Simulation summary

TaPd6Sb (P4/mmm) / r²SCAN / volume per atom 15.8 A^3/atom
Pd5Bi2Sb2 (C2/m) / r²SCAN / volume per atom 19.9 A^3/atom
Tl₂Mn₃Te₆ (C2/m) / r2SCAN+rVV10 / volume per atom 29.4 A^3/atom
Na₃Ca₂EuBiSb₂ (Amm2) / r2SCAN+rVV10 / volume per atom 29.5 A^3/atom
Fr₂CuAsI₆ (Fm-3m) / r2SCAN+rVV10 / volume per atom 37.6 A^3/atom
CrRhPt (C2/m) / r²SCAN / volume per atom 14.0 A^3/atom
PdAgGa3 (C2/m) / r²SCAN / volume per atom 17.1 A^3/atom
ErWB4 (Pbam) / r²SCAN / volume per atom 10.4 A^3/atom
Cs₃RuCl₇ (P4/mbm) / r2SCAN+rVV10 / volume per atom 31.4 A^3/atom
CuMnIn₄S₈ (R3m) / r²SCAN / volume per atom 21.3 A^3/atom
LaMg₆Ga₂ (P4/mmm) / r²SCAN / volume per atom 22.8 A^3/atom
Ca₅CuAu₂ (Pbam) / r²SCAN / volume per atom 27.9 A^3/atom
Rb2USe2Br2 (I4/mmm) / r2SCAN+rVV10 / volume per atom 37.3 A^3/atom
CaMgAuZn (F-43m) / r²SCAN / volume per atom 20.6 A^3/atom
Tl₂CeUS₄ (P2/m) / r2SCAN+rVV10 / volume per atom 27.6 A^3/atom
CaSc₄Cu₅ (P4/mmm) / r²SCAN / volume per atom 17.8 A^3/atom
Rb₃H₃As₂O₈ (P1) / r²SCAN / volume per atom 15.3 A^3/atom
Ti5NbZn6 (Immm) / r²SCAN / volume per atom 15.4 A^3/atom
Nb₃Ir₄Zn (P4/mmm) / r²SCAN / volume per atom 15.3 A^3/atom
CsCaHfF₇ (Cmcm) / r²SCAN / volume per atom 16.8 A^3/atom
Sr₃Pt₃Cu (C2/m) / r²SCAN / volume per atom 24.8 A^3/atom
LaRuAl (Pnma) / r²SCAN / volume per atom 20.6 A^3/atom
SrLaPt₈B₂ (P6/mmm) / r²SCAN / volume per atom 16.8 A^3/atom
Na₃P₁₁ (Pbcn) / r²SCAN / volume per atom 23.0 A^3/atom [measured: volume = 22.77 Å³/atom (diffraction)]